Calculated properties

formula; space group; system; theory; volume [Å³/atom]; experiment
MoV2S6; R-3; +2.4% uniaxial strain along [11-20]; DFT-LDA; 16.1; -
LiMgGaO3; Imm2; -; DFT (PBEsol); 8.9; -
cubic tantalum monocarbide; -; +4.5% uniaxial strain along [110]; r²SCAN+SOC; 11.3; unstrained TaC (Fm-3m): volume = 11.04 Å³/atom (diffraction)
Ga3Al3As2Sb4; P3m1; -; PET-MAD-S 1.6 (machine-learned potential); 27.2; -
ZrTiNi2Ge4; P4mm; at 10 GPa; HSE12s; 14.2; -
FeB-type hafnium monoboride; Pnma; -; r2SCAN meta-GGA; 12.9; -
Ti2Mo2C3N; Cmmm; -; PET-MAD-S 1.6 (machine-learned potential); 10.2; -
Cd2ZnSeSTe; C2; -; DFT (PBEsol); 26.8; -
RbGaH4; F-43m; -; HSE06 hybrid DFT; 18.6; -
VPbO2; R-3m; +1% uniaxial strain along [11-20]; SevenNet-l3i5 (machine-learned potential); 15.6; -
Mg2GaBiO6; R3; -1.5% biaxial strain in the (10-10) plane; SevenNet-l3i5 (machine-learned potential); 11.3; -
FeCo2Pt; P4/mmm; -; DFT-LDA; 11.5; -
Y4Se3O4; Amm2; -; r2SCAN meta-GGA; 18.0; -
Ga5N3As2; R3m; at 2.5 GPa; MACE-MPA-0 (machine-learned potential); 15.4; -
Ir2InCd; P4/mmm; -; r2SCAN meta-GGA; 16.6; -
CsKAg2ZrS4; P2; -; PET-OMat-S (machine-learned potential); 29.2; -